First-principles data

r2SCAN+rVV10 run on hafnium trisulfide [P2₁/m, No. 11] finished: volume = 20.3 Å³ per atom
PBEsol run on MgZrCu4 [F-43m] finished: lowest optical phonon at the zone centre (negative if imaginary) = 114.9 cm⁻¹
PBEsol run on ordered Zr₀.₂₅Hf₀.₇₅C [Pmmm, No. 47], in the ZrNb₃C₄ lattice finished: mean distance to the nearest neighbour = 2.245 Å, mean distance from the Hf site to its 6 nearest neighbours = 2.248 Å
LDA run on CaPbSO₆ [P312, No. 149] finished: elastic constant C13 = 55.84 GPa, elastic constant C33 = 130.1 GPa, elastic constant C44 = 43.77 GPa, Poisson's ratio (Hill average) = 0.310, longitudinal speed of sound in a polycrystal = 5.640 km/s, transverse speed of sound in a polycrystal = 2.959 km/s
HSE06+D3(BJ) run on PtNiSe₄ [P2/m, No. 10] finished: volume = 18.0 Å³ per atom
HSE06 run on Nb2V4N3 [C2] finished: volume = 11.2 Å³ per atom
LAK run on α-SnS [Pnma] finished: calculated smallest direct gap = 1.940 eV [lab value: smallest direct gap 1.3 eV (orthorhombic, approximate)]
PBEsol run on TiSi₂C₃ [P3m1, No. 156], +1% equibiaxial strain in (101̄0) finished: lowest optical phonon at the zone centre (negative if imaginary) = 127.9 cm⁻¹, mean lattice thermal conductivity at 300 K = 118.4 W/(m K), lattice thermal conductivity across the c axis at 300 K = 150.1 W/(m K), lattice thermal conductivity along the c axis at 300 K = 55.01 W/(m K), mean lattice thermal conductivity at 300 K with a single isotope of each element = 133.2 W/(m K)
PBEsol run on TaW4 [R-3m] finished: volume = 16.0 Å³ per atom
WC run on NaAgGa₂O₄ [R3̄m, No. 166], (1+1) SL finished: median energy of the optical transitions = 5.342 eV
LDA run on KClF₆ [R3̄, No. 148] finished: energy of formation = -1.48 eV per atom
PET-OMAD-S (machine-learned potential) run on TiSb₂Rh₉ [P3̄m1, No. 164] finished: bulk modulus = 209 GPa
PBEsol run on B₃PAsSb [Cm, No. 8], uniaxially strained by -1.6% along [100] finished: lowest optical phonon at the zone centre (negative if imaginary) = 144.8 cm⁻¹, mean lattice thermal conductivity at 300 K = 161.9 W/(m K), mean lattice thermal conductivity at 300 K with a single isotope of each element = 185.4 W/(m K)
HSE06 run on BaPbGe₂O₆ [Fm3̄m, No. 225] finished: calculated band gap = 0.84 eV
mBJ run on Mn2CoAl [F-43m], -0.5% uniaxial strain along [001] finished: net moment = 1.97 μB per atom [lab value: unstrained Mn2CoAl (F-43m): saturation moment per atom 0.5 μB (polycrystal, 5 K, SQUID magnetometry)]
WC run on LaNi₂Si [R3̄m, No. 166] finished: mean Fermi velocity = 4.194 10⁵ m/s